r²SCAN+U gives MnFeF6 in C2/c an average volume per atom of 13 A^3/atom. r2SCAN meta-GGA predicts that Ni2Pd5Te in C2/m has an average volume per atom of 15 A^3/atom. r2SCAN meta-GGA gives ScV2Ge in P4/mmm an average volume per atom of 17 A^3/atom. r²SCAN+U+rVV10 predicts that NiCoSnO5 in Pna2_1 has an average volume per atom of 10 A^3/atom. r2SCAN meta-GGA gives RuNb2O5 in P-1 an average volume per atom of 14 A^3/atom. r2SCAN meta-GGA predicts that Co2CrGe in P6_3/mmc has an average volume per atom of 13 A^3/atom. r2SCAN meta-GGA predicts that CsAuCd2 in R3m has an average volume per atom of 35 A^3/atom. r²SCAN+U+rVV10 gives CrWF7 in P-1 an average volume per atom of 13 A^3/atom. r2SCAN meta-GGA gives Mn2GaPo in I4/mmm an average volume per atom of 22 A^3/atom. r2SCAN meta-GGA gives VMoCoAgZnSi in P1 an average volume per atom of 13 A^3/atom. r2SCAN meta-GGA gives YPt7Al4 in Immm (non-spin-polarized) an average volume per atom of 15 A^3/atom. r2SCAN meta-GGA predicts that WRuIr2Pt in C2/m has an average volume per atom of 14 A^3/atom. r2SCAN meta-GGA predicts that Sr5C2Te in Cm has an average volume per atom of 38 A^3/atom. r2SCAN meta-GGA gives SrAlO2F in P1 an average volume per atom of 14 A^3/atom. r2SCAN meta-GGA predicts that AuAlWO6 in C2/m has an average volume per atom of 13 A^3/atom. As measured, CuAs2O4 (P42/mbc) has a volume of 14.69 Å³/atom (diffraction). r²SCAN+U+rVV10 gives CuAs2O4 in P4_2/mbc an average volume per atom of 14 A^3/atom. r²SCAN+rVV10 predicts that CsCuPo3Se in P2_12_12_1 has an average volume per atom of 34 A^3/atom. r2SCAN meta-GGA predicts that CrAl in Pm-3m has an average volume per atom of 15 A^3/atom. r²SCAN+rVV10 predicts that Sn2SbO6 in Cc has an average volume per atom of 12 A^3/atom. r2SCAN meta-GGA predicts that B3NO6 in C2 has an average volume per atom of 18 A^3/atom. r²SCAN+rVV10 predicts that ZnFeZrS7 in Pm (no spin) has an average volume per atom of 18 A^3/atom. r2SCAN meta-GGA predicts that In2Al in P4/nmm has an average volume per atom of 23 A^3/atom. r²SCAN+rVV10 gives Cr2SnBi4 in P4/mmm an average volume per atom of 27 A^3/atom. r2SCAN meta-GGA gives BaCu3NbO5 in P-1 an average volume per atom of 14 A^3/atom.